compound & space group & case & functional & remark & result & experiment \\
\hline
CoIn & Pm-3m & - & SevenNet-0 (machine-learned potential) & - & volume 15.3 Å³/atom & - \\
C$_2$H$_9$N$_4$O$_4$Sb & Cc, monoclinic & - & r2SCAN+rVV10 & - & ΔE$_f$ -0.66 eV/atom & - \\
AgZnIn$_2$ & R$\bar{3}$m, rhombohedral & +2.4% biaxial strain in the (0001) plane & HSE06 & - & energy difference ΔE with respect to the unstrained lattice 7.693 meV per atom; average of the two in-plane principal stresses (tension taken as positive) 2.163 GPa & - \\
SrCuSeF & P4/nmm, tetragonal & +0.75% biaxial strain in the (001) plane & HSE06 & - & theoretical direct gap E$_g$,dir 2.482 eV; median of the optical transition energies 7.047 eV & SrCuSeF (P4/nmm): optical gap 2.8 eV (at an unstated temperature, by optical transmission, on a film) \\
MnTiF$_6$ & P$\bar{1}$, triclinic & -2% biaxial strain in the (010) plane & r2SCAN & doubtful & hole eff. mass (directional harmonic avg.) 2.118 m_0 & - \\
SrOsF$_6$ & R$\bar{3}$m, rhombohedral & on the lattice of BaOsF6 & PBEsol & - & C$_{11}$ -3.38 GPa; C$_{12}$ 57.13 GPa; C$_{13}$ 28.98 GPa; C$_{33}$ 76.70 GPa; C$_{44}$ -96.83 GPa; highest spin moment of any atom 1.154 Bohr magnetons & - \\
HgCu$_5$ & P$\bar{6}$2m, hexagonal & - & r2SCAN+D4+SOC & - & ΔE$_f$ 0.08 eV/atom & - \\
Mg$_4$ZrNbFe$_2$Rh$_8$ & I4/mmm, tetragonal & - & r2SCAN & - & theoretical bandgap energy 0.00 eV & - \\
CuAg$_4$ & Immm, orthorhombic & - & SevenNet-l3i5 (machine-learned potential) & - & arithmetic mean of the Voigt and Reuss shear moduli 20.98 GPa; VRH Young's modulus 58.75 GPa; VRH Poisson's ratio 0.400; longitudinal wave speed c$_L$ in a polycrystal 3.603 km/s; v$_t$ (polycrystal) 1.469 km/s; θ$_D$ from the mean sound velocity 192.9 K & - \\
MgCd$_2$Zn$_2$O$_5$ & Cm, monoclinic & - & r2SCAN & - & volume 13.4 Å³/atom & - \\
AlInTe$_3$ & R3m, rhombohedral & - & PBEsol+D3(BJ) & - & theoretical direct gap E$_g$,dir 1.085 eV & - \\
HgSe & P6$_3$/mmc, hexagonal & - & PET-MAD-S 1.6 (machine-learned potential) & - & volume 29.7 Å³/atom & HgSe (F-43m): volume 28.15 Å³/atom (diffraction) \\
CrZn$_{12}$ & Im$\bar{3}$, cubic & - & HSE06 & not the ground state & magnetization M 0.31 Bohr magnetons per atom & - \\
Pb$_2$Hg$_2$ZnSe$_5$ & I$\bar{4}$m2, tetragonal & - & PET-MAD-S 1.6 (machine-learned potential) & - & ΔE$_f$ -0.40 eV/atom & - \\
Rb$_3$K$_2$HgSb$_2$ & R$\bar{3}$m, rhombohedral & - & HSE06 & - & ΔE$_f$ -0.38 eV/atom & - \\
Co$_2$Cu$_4$Al & C2/m, monoclinic & -1% biaxial strain in the (001) plane & EAM (force field) & doubtful: it relaxed to a cell whose proportions differ from the given one's by over 8% & energy difference ΔE with respect to the unstrained lattice 1.383 meV per atom; average of the two in-plane principal stresses (tension taken as positive) -1.841 GPa & - \\
Au$_4$InSn$_2$Sb & I4/mmm, tetragonal & - & HSE06 & - & volume 23.1 Å³/atom & - \\
RbYIn$_2$Cl$_6$ & R3, rhombohedral & - & vdW-DF-cx & - & hole eff. mass (directional harmonic avg.) 2.286 m_0 & - \\
Ag$_2$AlGaTe$_4$ & Pc, monoclinic & - & PET-OMat-S (machine-learned potential) & - & ΔE$_f$ -0.33 eV/atom & - \\
Zr$_2$GaB & R$\bar{3}$m, rhombohedral & -0.5% biaxial strain in the (11-20) plane & SevenNet-l3i5 (machine-learned potential) & - & volume 17.8 Å³/atom & - \\
LiIr$_2$AuO$_6$ & R3, rhombohedral & - & PBEsol & - & mean density of states in a window of roughly ±0.2 eV centred on E$_F$ 0.621 states/eV per atom & - \\
NaAuO2 & C2/m & - & PBEsol & - & volume 13.4 Å³/atom & - \\
V$_3$In & P4/mmm, tetragonal & - & r2SCAN & - & volume 15.2 Å³/atom & - \\
Pb$_4$Sn$_3$S$_7$ & Imm2, orthorhombic & - & vdW-DF3-opt2 & doubtful: it includes the strain energy of another functional's geometry & ΔE$_f$ -0.61 eV/atom & - \\